monoclinic Sr₃Pd₇Al₂ (C2/m) by v2-sregTM -> DOS within ~0.4 eV of E_F 0.389 states/eV per atom
In3AlAs4 (R-3m), neutral Al-on-In antisite (site 1 of 2), 32-atom cell, from the pure elements by DFT-LDA (remark: doubtful: it includes the strain energy of another functional's geometry) -> ΔE_f -0.06 eV
tetragonal Y₂RuNi₃P₄ (P4̄m2), substitutional arsenic impurity at the phosphorus site (As_P) (site 2 of 3), 1/16 substitution by GGA-PBEsol -> ΔE_sub 0.74 eV
cubic TaIrZn₂ (F4̄3m) by r²SCAN+SOC (remark: doubtful: the gap is so narrow that the bands may be inverted) -> CBM effective mass 0.87 m₀
MoNi5 (Cmmm), (100) surface, 3.6 Å film by SCAN+rVV10 -> work function 5.04 eV
monoclinic In₅Ga₃Se₈ (Pm) by r²SCAN+D3(BJ) -> formation energy -0.65 eV atom⁻¹
tetragonal SrLa₂S₂F₄(1 0 0) slab (I4/mmm), 8.0 Å thick film by GGA-PBEsol -> specific surface energy 0.72 J/m2
triclinic ReTe₂ (P1̄), two-dimensional structure, number of layers: 1 by HSE06+D3 -> CBM effective mass 1.21 m₀
BaZnIn (C2/m), (010) surface, 7.5 Å film by r²SCAN -> theoretical band gap E_g 0.00 eV
Ca3Mn6S2I16 (P1), far pair by r²SCAN+rVV10 -> minimum distance between the two sulfur atoms 4.724 angstrom
Y4CuZn2Ga (R-3m), (11-20) surface, 9.9 Å film by HSE03 -> work function 3.48 eV
triclinic Cr₅NiS₈ (P1̄) by r²SCAN (remark: not the ground state) -> DOS within ~0.4 eV of E_F 0.287 states/eV per atom, spin polarization near the Fermi level 0.91 %, maximum site-projected spin moment 3.140 Bohr magnetons
monoclinic NaTaBr₆ (C2/m) by HISS+SOC -> theoretical E_g (direct) 3.339 eV
trigonal Li₂RuBr₆ (P3̄1m) by r²SCAN+D3(BJ) -> a 6.497 angstrom, cell length c 6.129 angstrom, density 4.406 g/cm3, mean distance to the closest neighbouring atom 2.533 angstrom, average spacing between adjacent layers 6.129 angstrom
Cu3Au-type PtNi₃ by OFR2 -> DOS within ~0.4 eV of E_F 1.385 states/eV per atom, spin polarization near the Fermi level -57.12 %, maximum site-projected spin moment 0.750 Bohr magnetons
cubic Be₇FeCu₈ (Fd3̄m), large pair separation by HSE (remark: doubtful: it includes the strain energy of another functional's geometry) -> E(pair) − E(isolated defects) 0.176 eV
orthorhombic SrCuCo₂F₈(0 1 0) slab (Cmmm), 3.6 Å thick film by r²SCAN+rVV10 (remark: doubtful: the run may have ended in a false, metastable or unconverged electronic or spin state) -> work function 5.26 eV
monoclinic Sc₂Bi₃SbTe₉ (Cm), substitutional zirconium impurity at the bismuth site (Zr_Bi) (site 1 of 3), doped with 11.1% zirconium by rVV10 -> net spin magnetization integrated over the cell 1 Bohr magnetons, maximum site-projected spin moment 0.464 Bohr magnetons
trigonal TaSn₂ (P3₂12), substitutional germanium impurity at the tin site (Ge_Sn), 1/18 substitution by r²SCAN -> DOS within ~0.4 eV of E_F 0.390 states/eV per atom
monoclinic VMo₄(0 1 0) slab (C2/m), 4.4 Å thick film by HSE (remark: doubtful: it includes the strain energy of another functional's geometry) -> specific surface energy 3.15 J/m2
orthorhombic PtSi (Pnma) by r²SCAN+SOC (remark: doubtful: it includes the strain energy of another functional's geometry) -> formation energy -0.66 eV atom⁻¹; vs experiment: formation enthalpy = -120 kJ/mol (298.15 K)
trigonal MgYAu₂Zn₂(112̄0) slab (P3̄m1), 6.7 Å thick film by DFT-LDA -> DOS within ~0.2 eV of E_F 0.653 states/eV per atom
Ge₃N₄, (0001)-oriented film, approximately 8 Å thick, with As on the outermost N sites by r²SCAN -> E_vac − E_VBM 5.83 eV
rhombohedral CdSn₃Se₄ (R3̄m), neutral tin on the selenium site (Sn_Se) (next to 6 Sn), 32-atom supercell by r²SCAN -> average outward movement of the atoms coordinating the defect site -0.030 angstrom, largest displacement of a host atom 0.161 angstrom
Sn2GeSi9 (P1), P substituting for Sn (next to 2 Ge and 2 Si), 1 in 4 by GGA-PBEsol (remark: doubtful) -> ΔE_sub -0.13 eV
UAuCu4 (F-43m), Zn substituting for Cu, 6.25% Zn by GGA-PBEsol (remark: not the ground state) -> a 7.041 angstrom, average distance from the impurity site to the 6 nearest atoms 2.493 angstrom, change in average atomic volume 0.904 %
hexagonal Ti₂TaZn₆(101̄0) slab (P6/mmm), 6.3 Å thick film by r²SCAN+SOC -> work function 4.81 eV
monoclinic La₂RhAl₄Ge₂ (C2/m), neutral hydrogen at an interstitial site (Hᵢ), 36-atom supercell by r²SCAN -> largest displacement of a host atom 0.103 angstrom
hexagonal ScTiSnN (P6₃mc), neutral titanium on the tin site (Ti_Sn), 32-atom supercell by r²SCAN -> DOS within ~0.4 eV of E_F 0.535 states/eV per atom
Ti5Se4 (I4/m), Si substituting for Ti (12-fold site), 1 in 15 by r²SCAN -> ΔE_sub 1.27 eV
orthorhombic Sc₂CoAs(0 1 0) slab (Amm2), 10.7 Å thick film by PET-OMat-S (machine-learned potential) -> specific surface energy 1.26 J/m2
monoclinic Sc₃Al₃N₂O₆ (C2/m), substitutional manganese impurity at the scandium site (Mn_Sc) (4-fold site), 1/6 substitution by r²SCAN -> a 10.14 angstrom, cell parameter along the b axis 5.916 angstrom, cell length c 6.001 angstrom, average distance from the impurity site to the 4 nearest atoms 1.976 angstrom, change in average atomic volume -1.197 %